crystal  symmetry  experiment  functional  average volume per atom [Å³/atom]
zirconium disulfide  #186  -  PBE+D3(BJ)  22.1
dibarium silicide  #225  -  PBEsol  40.7
MgZn$_{4}$O$_{5}$  #12  -  rigid-ion Morse (force field)  9.1
ε-Cu$_{3}$Sn  #59  volume = 14.05 Å³/atom (diffraction)  LDA  13.4
HfZrGe$_{2}$O$_{8}$  #119  -  MACE-MPA-0 (machine-learned potential)  12.0
xenotime yttrium phosphate  #141  volume = 11.94 Å³/atom (diffraction)  LDA  11.5
rhombohedral barium titanate  -  volume = 12.84 Å³/atom (diffraction)  revPBE  13.9
rhodium  #225  volume = 13.75 Å³/atom (diffraction)  PBE  14.0
sodium orthovanadate  #121  -  PET-OMat-S+D3(BJ) (machine-learned potential)  14.9
K$_{3}$BrI$_{2}$  #164  -  PBE  42.8
As$_{2}$SSeBr$_{2}$  #11  -  r2SCAN+D3(BJ)-ATM  25.2
Sb2Se2Te  R3m  volume = 28.79 Å³/atom (diffraction)  rev-vdW-DF2  28.8